Calculated properties

At the M05-2X level, F6 Si1 Sr1 (space group No. 148) shows a computed direct gap Eg,dir of 13.57 eV.
At the rev-vdW-DF2 level, TiH4 (space group C2/c) (at 2 GPa) shows a near-Fermi-level density of states (DOS, window half-width ≈ 0.2 eV) of 0.099 states/eV per atom.
At the PBEsol level, Ga1 Ge1 Na1 O4 (space group No. 82) shows a θD from elastic constants of 332.4 K.
At the OFR2 level, Ca1 F6 Ti1 (space group No. 225) shows a computed direct gap Eg,dir of 4.946 eV.
At the MN15 level, In3PAs2 (space group I-4m2) shows a computed energy band gap of 1.60 eV. Experiment gives In3PAs2 (alloy, F-43m) a band gap of 0.7 eV (0 K, transmission edge and photoluminescence).
According to AM05, Al3 Nb2 Ni1 (space group No. 194) has a near-Fermi-level density of states (DOS, window half-width ≈ 0.4 eV) of 0.504 states/eV per atom.
At the HSE06 level, La3 Lu1 O9 Sc2 (space group No. 156) (-2% biaxial strain in the (0001) plane) shows a lattice constant a of 3.640 angstrom, a c of 18.00 angstrom, a density of 6.639 g/cm^3, a nearest-neighbor distance averaged over all atoms of 2.245 angstrom, a minimum first-shell distance around Sc of 2.038 angstrom and a longest Sc–neighbour distance in the first coordination sphere of 2.474 angstrom.
According to PBEsol, In5 La1 Mn1 (space group No. 123) (-1% biaxial strain in the (100) plane) has a near-Fermi-level density of states (DOS, window half-width ≈ 0.2 eV) of 0.626 states/eV per atom, a spin polarisation of the electronic states near the Fermi level of -30.52 %, a maximum spin magnetic moment on a single atom of 2.787 Bohr magnetons, a ΔE vs. the undeformed cell of 2.513 meV/atom and an average in-plane stress (σxx + σyy)/2 (tensile > 0) of -1.434 GPa.
At the r²SCAN level, Ge1 O4 Zr1 (space group No. 141) shows an E_form of -2.78 eV/atom.
According to MVS, Rb2 S4 Sr1 Zn2 (space group No. 12) (remark: doubtful) has a harmonic average of the effective mass of holes over crystal directions of 1.032 mₑ.
At the r²SCAN level, Mg2 Pb3 Se5 (space group No. 166) (+1% biaxial strain in the (11-20) plane) shows a ΔE vs. the undeformed cell of 1.508 meV/atom and an average in-plane stress (σxx + σyy)/2 (tensile > 0) of 0.956 GPa.
At the MS-B86bl level, I1 O6 Sc1 Sn1 (space group No. 149) shows a median energy of optical transitions of 5.189 eV.
According to HSE06, Ba2CuInO3S (space group P4/nmm) has a computed direct gap Eg,dir of 1.734 eV and a median energy of optical transitions of 8.056 eV.
According to HSE06, Cu2GaAlS2Se2 (space group C2) has a computed energy band gap of 2.20 eV.
According to r²SCAN, Ba1 O5 Ti2 (space group No. 12) has a computed direct gap Eg,dir of 2.828 eV.
At the HSEsol level, Mo4 Ru3 (space group No. 139) shows a near-Fermi-level density of states (DOS, window half-width ≈ 0.2 eV) of 0.795 states/eV per atom.
At the r²SCAN level, Cl3 K1 Mg1 (space group No. 221) shows a bulk modulus B0 of 36 GPa.
According to AM05, Li2LaSbTe3S (space group Pm) has a harmonic average of the effective mass of holes over crystal directions of 0.325 mₑ.
At the r²SCAN+D3(BJ) level, C12H4F4Cl2O2 (space group No. 2) shows an E_form of -0.46 eV/atom.
At the r²SCAN level, Ru2 Si4 Ti1 W1 (space group No. 10) shows an atomic volume of 14.0 Å^3/atom.
According to HSE06, GaVO4 (space group I41/amd) has a density of 4.468 g/cm^3, a nearest-neighbor distance averaged over all atoms of 1.724 angstrom, a lattice constant a of 5.789 angstrom, a c of 8.193 angstrom and a mean Ga-site bond distance (CN = 8) of 2.626 angstrom.
At the MVS level, MnNiS2 (space group R-3m) (remark: doubtful) shows a magnetic moment of 0.67 μB per atom.
At the LDA level, Cd2 Hg1 Mg1 Te4 (space group No. 156) (P3m1 order with 40% unlike pairs) shows an atomic volume of 33.3 Å^3/atom.
At the r²SCAN+rVV10 level, Mo3 S8 V1 (space group No. 187) shows a magnetic moment of 0.08 μB per atom.
According to r²SCAN+rVV10, Br6 Mg2 Mn1 (space group No. 148) has a maximum spin magnetic moment on a single atom of 4.508 Bohr magnetons.
According to PBEsol, Bi1 Ca2 Cu2 Sb1 (space group No. 115) has a computed energy band gap of 0.00 eV.
At the PBEsol level, As1 Ga3 In2 P4 (space group No. 160) shows a computed energy band gap of 0.22 eV.
According to r²SCAN, Cd3 Se1 Te5 Zn3 (space group No. 10) (at 3 GPa) has a lattice constant a of 7.076 angstrom, a b lattice parameter of 4.065 angstrom, a c of 10.02 angstrom, a density of 7.208 g/cm^3, a nearest-neighbor distance averaged over all atoms of 2.783 angstrom and a minimum first-shell distance around Zn of 2.713 angstrom.
At the LDA level, C5 Si3 W2 (space group No. 44) shows a computed energy band gap of 0.00 eV.
At the MACE-MPA-0 (machine-learned potential) level, Co1 Re1 Ti4 (space group No. 65) shows an E_form of -0.28 eV/atom.
According to HSE06, S1 Se3 Sr4 (space group No. 123) has an atomic volume of 30.0 Å^3/atom.
At the MACE-MPA-0 (machine-learned potential) level, Ni6SiSb (space group P4/mmm) (remark: without LO-TO splitting) shows a highest optical phonon frequency at Γ of 285 cm^-1.